Calculated properties

* MnCo2Ge [Fm-3m], Sb substituting for Co, 1 in 16: DFT-r2SCAN a-axis lattice constant 5.780 Å, mean distance between the dopant and its 8 nearest neighbours 2.666 Å, change in cell volume per atom 5.103 %
* CaZnIn4 [Cmcm], (110) surface, 4.3 Å film: HISS density of states within about 0.2 eV of the Fermi energy 0.355 states/eV per atom
* Ba2O(100) [P4/nmm], 5.1-Å-thick slab: DFT-PBEsol calculated energy band gap 0.00 eV
* LaCoSb2(101) [P4/nmm], 4.0-Å-thick slab: DFT-HSE06 density of states within about 0.2 eV of the Fermi energy 0.182 states/eV per atom, degree of spin polarisation around E_F 8.96 %, largest atomic spin magnetic moment 1.928 Bohr magnetons
* Fe6CoPt2Ni [P4mm]: DFT (LDA) density of states within about 0.2 eV of the Fermi energy 0.861 states/eV per atom, degree of spin polarisation around E_F -52.21 %, largest atomic spin magnetic moment 2.940 Bohr magnetons
* Ba2TiSnO6 [Pmm2], As replacing O (site 1 of 5), sublattice concentration 1/24: MS-PBEl total magnetization of the cell 1 Bohr magnetons, largest atomic spin magnetic moment 0.359 Bohr magnetons
* Cu3Si(0001) [P6_3/mmc], 6.1-Å-thick slab: DFT-PBEsol surface energy γ 1.36 J m-2
* VO2(100) [P-1], 4.6-Å-thick slab: HSEsol calculated energy band gap 2.52 eV; vs experiment: bulk VO2 (P-1): band gap 0.6 eV (infrared micro-reflectance and micro-ellipsometry)
* YPdGa [Pnma]: DFT-PBEsol density of states within about 0.4 eV of the Fermi energy 0.597 states/eV per atom
* ScZrInGa(110) [P4mm], 6.5-Å-thick slab: DFT-r2SCAN (remark: doubtful) density of states within about 0.2 eV of the Fermi energy 0.936 states/eV per atom
* KH3O2 [P2_1/c], neutral O vacancy (3-fold site), 24 atoms per supercell, pure elements as reference: DFT (LDA) (remark: doubtful: it includes the strain energy of another functional's geometry) energy of formation 4.33 eV
* Mg4CuGa [I422], In replacing Mg, sublattice concentration 1/16: DFT-r2SCAN a-axis lattice constant 6.658 Å, lattice constant c 5.118 Å, mean distance between the dopant and its 15 nearest neighbours 3.204 Å, change in cell volume per atom 0.183 %
* TlIn4I5 [Immm]: DFT-r2SCAN (remark: doubtful) harmonic average of the effective mass of holes over crystal directions 0.304 m₀
* TaPtSe3Te [Cm]: MS0 density of states within about 0.2 eV of the Fermi energy 0.531 states/eV per atom
* M'-type YTaO4, Se replacing O (4-fold site), x_Se = 3.12%: DFT-HSE06 a-axis lattice constant 5.137 Å, lattice parameter b 5.715 Å, lattice constant c 5.322 Å, mean nearest-neighbor distance d_NN of the dopant site 2.489 Å, change in cell volume per atom 5.598 %
* Mo3S2Se4, neutral Mo vacancy (next to 1 S and 5 Se) in a sheet, 27-atom supercell: DFT-r2SCAN (remark: doubtful) valence band maximum below the vacuum level 5.23 eV
* Mg2CdZn5O8 [P3m1], neutral Cd-on-Zn antisite (site 3 of 5), 64-atom cell: DFT-HSE06 calculated widest gap in the density of states around E_F 1.575 eV, calculated energy of the lowest unoccupied state relative to the highest occupied state 1.575 eV
* TiCrAs(10-10) [P-62m], 22.7-Å-thick slab: DFT-PBEsol calculated energy band gap 0.00 eV
* Ga2Te5 [I4/m], Zr substituting for Ga, 1 in 8: SG4 (remark: doubtful: it includes the strain energy of another functional's geometry) substitution energy 0.09 eV
* Mg2Sc3Zr [P4/mmm]: DFT-r2SCAN (remark: doubtful) lattice constant c 13.24 Å
* Rb2OsCl4Br2(101) [I4/mmm], 11.6-Å-thick slab: DFT-PBEsol surface energy γ 0.08 J m-2
* TiVSn2S8 [P2/m], 2D sheet, thickness 1 layer: rVV10 density of states within about 0.2 eV of the Fermi energy 0.331 states/eV per atom, degree of spin polarisation around E_F 63.69 %, largest atomic spin magnetic moment 0.632 Bohr magnetons
* Mn3FeNi12 [Cmmm]: DFT (LDA) density of states within about 0.4 eV of the Fermi energy 0.983 states/eV per atom, degree of spin polarisation around E_F -10.50 %, largest atomic spin magnetic moment 3.462 Bohr magnetons
* Hf2Zr3C2N3 [Cm], neutral C vacancy (next to 6 Zr), 30-atom supercell: DFT-r2SCAN mean outward relaxation of the nearest neighbours around the defect 0.098 Å, largest atomic shift in the host crystal 0.105 Å